Hf4TiSSe9, neutral Hf vacancy (site 1 of 4) in a sheet, 30-atom cell / HSE06 (remark: doubtful) / work function: 6.28 eV
Co3 Ru2 (Immm, no. 71), (110)-oriented surface, t$_{film}$ = 8.4 Å / r²SCAN / work function: 4.96 eV
Cu5 Sb1 (C2/m, no. 12), (010)-oriented surface, t$_{film}$ = 5.6 Å / PBEsol / work function: 4.62 eV
platinum monoboride (I4/mmm, no. 139), (100)-oriented surface, t$_{film}$ = 9.5 Å / r²SCAN / work function: 5.19 eV
Pt2Au, (0001) film, about 14 Å thick ({111} on the underlying cubic axes) / LDA / work function: 6.21 eV
Co1 Ga1 Hf1 Rh1 (F$\bar{4}$3m, no. 216), (110)-oriented surface, t$_{film}$ = 4.3 Å / r²SCAN (remark: doubtful) / work function: 3.99 eV
InGaBi2 (C2/m), (110) surface, 12.8 Å film / mBEEF / work function: 4.22 eV
Ir1 Rh2 Ti3 (P4/mmm, no. 123), (110)-oriented surface, t$_{film}$ = 8.2 Å / HSE06 / work function: 4.38 eV
fluorite-type PtSn$_2$, (311)-oriented surface, t$_{film}$ = 3.9 Å / r²SCAN+rVV10 / work function: 4.33 eV
Al1 Zn1 Zr2, slab cut parallel to the (010) plane, thickness t ≈ 8 Å (ordered-cell indices), Sn substitution at the outermost Al sites / optB88-vdW / work function: 3.10 eV
vanadium diselenide (P$\bar{6}$m2, no. 187), ultrathin sheet, number of layers: 3 / rVV10 / work function: 5.47 eV [measured: VSe2 (P-3m1): work function = 5 eV (film, 1 layer, 300 K, synchrotron photoemission)]
Ta5Pt (C2/m), (110) surface, 9.5 Å film / r²SCAN / work function: 3.68 eV
La4YGa5 (P4/mmm), (110) surface, 7.8 Å film / r²SCAN / work function: 3.33 eV
Al1 Ga2 La1 Pt1 (Imm2, no. 44), (100)-oriented surface, t$_{film}$ = 12.8 Å / HSE06 / work function: 4.00 eV
Co4 Ni5 (I4/mmm, no. 139), (100)-oriented surface, t$_{film}$ = 14.7 Å / PBEsol / work function: 4.68 eV
Rh4 Sc5 Zr1 (P4/mmm, no. 123), (110)-oriented surface, t$_{film}$ = 4.5 Å / r²SCAN+SOC / work function: 3.66 eV
Al2 Ni3 (Fdd2, no. 43), (100)-oriented surface, t$_{film}$ = 4.2 Å / LDA / work function: 4.80 eV
Al2 Ga1 Hf3 Ni1 Pd2, slab cut parallel to the (010) plane, ~12 Å thick ({10-10} of the parent hexagonal lattice), outermost Pd replaced by Cu / PBEsol / work function: 4.02 eV
Cr1 S6 Sb2 (C2/m, no. 12), ultrathin sheet, thickness 1 layer / r²SCAN+rVV10 / work function: 5.55 eV
Sc6 Se5 Si1 (C2/m, no. 12), (010)-oriented surface, t$_{film}$ = 17.2 Å / HSE06 / work function: 2.80 eV
C1 Si4 (I4$_1$/amd, no. 141), (110)-oriented surface, t$_{film}$ = 9.9 Å / LDA / work function: 4.59 eV
Cu2 Si2 Y1 (I4/mmm, no. 139), (100)-oriented surface, t$_{film}$ = 7.9 Å / r²SCAN+SOC / work function: 4.18 eV
Ge2 Pb1 Sr2 (Cmmm, no. 65), (100)-oriented surface, t$_{film}$ = 8.1 Å / HSE06 / work function: 3.16 eV
Ni2 Sn1 U1 (Fm$\bar{3}$m, no. 225), (110)-oriented surface, t$_{film}$ = 6.8 Å / PBEsol / work function: 3.38 eV
Co1 Ni1 Pt2, slab cut parallel to the (100) plane, approximately 9 Å in thickness, {110}-oriented in the parent tetragonal frame, palladium in place of the outermost platinum / HSE06 / work function: 4.46 eV
Mg1 Sr2 Zn1, slab cut parallel to the (110) plane, t ≈ 8 Å, outermost Mg atoms replaced with Ga / HSE06 / work function: 2.85 eV
In2Te (Cmcm), (100) surface, 8.7 Å film / LDA / work function: 4.37 eV
Nb1 Ni2 Sn1 (Fm$\bar{3}$m, no. 225), (110)-oriented surface, t$_{film}$ = 6.5 Å / r²SCAN / work function: 4.70 eV
Fe3 Pt4 Ti2 (C2/m, no. 12), (001)-oriented surface, t$_{film}$ = 15.3 Å / BEEF-vdW (remark: doubtful) / work function: 4.51 eV
HfTi6Sn4 (R-3m), (10-11) surface, 14.3 Å film / PBEsol / work function: 3.88 eV
Pt1 Te6 V2, neutral antisite Pt on the vanadium sublattice in a sheet, cell size N$_{atoms}$ = 27 / HSE06 (remark: doubtful) / work function: 5.10 eV
scandium nickel borocarbide (I4/mmm, no. 139), (100)-oriented surface, t$_{film}$ = 5.0 Å / HSE06 / work function: 4.09 eV